Calculated properties

Q: What does LAK give for tetragonal palladium oxide (P4_2/mmc) (+3% uniaxial deformation along [001])?
A: The volume per atom is 13 Å³ per atom.
In experiments on unstrained PdO (P42/mmc), the volume is 12.23 Å³/atom (diffraction).

Q: What does AM05 give for Sr2MgSb2 (Cmc2_1)?
A: The volume per atom is 33 Å³ per atom.

Task: estimate the LDA result for Ag2Ga2TeS3 (C2).
Answer: volume per atom 22 Å³ per atom

Task: estimate the vdW-DF-cx result for ScNbRh4 (F-43m).
Answer: volume per atom 16 Å³ per atom

Q: What does r²SCAN give for hcp osmium?
A: The volume per atom is 14 Å³ per atom.
Experimentally, it has a volume of 13.99 Å³/atom (diffraction).

Q: What does r²SCAN give for wurtzite cadmium selenide (P6_3mc) (8 GPa)?
A: The volume per atom is 26 Å³ per atom.
Experiment gives CdSe (P63mc) at ambient pressure a volume of 28.05 Å³/atom (diffraction).

Task: estimate the MACE-MPA-0 (machine-learned potential) result for Mg3CdO4 (Pmm2).
Answer: volume per atom 13 Å³ per atom

Q: What does GFN1-xTB (tight binding) give for Ge (P43212) (+1.5% biaxial strain in the (001) plane)?
A: The volume per atom is 23 Å³ per atom.
Experiment gives unstrained Ge (P43212) a volume of 20.45 Å³/atom (diffraction).

Q: What does N12 give for IrAg5 (Cmmm)?
A: The volume per atom is 16 Å³ per atom.

Task: estimate the OFR2 result for Sr2Mg2Au2Si3Ge (C2).
Answer: volume per atom 20 Å³ per atom

Q: What does LDA give for beryllium oxide (P4_2/mnm)?
A: The volume per atom is 7 Å³ per atom.
Measurements on BeO (P42/mnm) find a volume of 6.97 Å³/atom (diffraction).

Q: What does GFN1-xTB (tight binding) give for B3N2P (Imm2) (biaxially strained by -0.5% in the (100) plane)?
A: The volume per atom is 8 Å³ per atom.

Q: What does GGA-PBEsol give for Sn2Zn2Se3Te (C2)?
A: The volume per atom is 26 Å³ per atom.

Q: What does Stillinger-Weber (force field) give for Cd5S2Se2Te (R3m)?
A: The volume per atom is 28 Å³ per atom.

Task: estimate the LDA result for In4GaAsSb4 (Imm2) (biaxially strained by -2.4% in the (001) plane).
Answer: volume per atom 31 Å³ per atom

Task: estimate the r²SCAN result for In4P2AsSb (P-4m2).
Answer: volume per atom 29 Å³ per atom